DFT results

## Co2 Ga1 Li1 O4 (space group I4̄2m)
r²SCAN results
remark: without LO-TO splitting
highest-frequency Γ mode without LO–TO splitting: 638 cm^-1

## TaNi6Tl (space group P4/mmm)
MACE-MPA-0 (machine-learned potential) results
remark: without LO-TO splitting
highest-frequency Γ mode without LO–TO splitting: 234 cm^-1

## Ge9 Si1 (space group I4̄m2), uniaxially strained by +1.6% along [110], zero transverse strain
Tersoff (force field) results
energy relative to the unstrained structure: 2.442 meV per atom
axial stress under uniaxial loading (tensile positive): 2.171 GPa

## Bi4 Ge1 Te7 (space group P3̄m1), uniaxially strained by -2.4% along [112̄0], zero transverse strain
GLLB-SC results
calculated E_g: 0.93 eV
experimental value: unstrained Bi4 Ge1 Te7 (P-3m1): band gap = 0.22 eV (0 K, intrinsic conductivity against temperature)

## Ba2 Ir1 Ni1 O6 (space group I4/mmm), lattice parameters set to Sr₂IrNiO₆ values
PBEsol results
average nearest-neighbor distance ⟨d_NN⟩: 2.088 Å
average Ba-site bond length (12 nearest neighbors): 2.755 Å

## Al2 Ga2 In3 Sb7 (space group I4̄m2)
DD-PBE0+SOC results
calculated E_g: 0.18 eV

## NaMg2AlS4 (space group I-42m), +1.2% biaxial strain in the (100) plane
r²SCAN results
calculated E_g: 3.95 eV

## SiGe (space group P-6m2)
GFN1-xTB (tight binding) results
remark: without LO-TO splitting
highest-frequency Γ mode without LO–TO splitting: 371 cm^-1
experimental value: Si0.5Ge0.5 (diamond-type random alloy, Fd-3m): highest zone-centre phonon = 490 cm⁻¹ (film, 300 K, Raman scattering)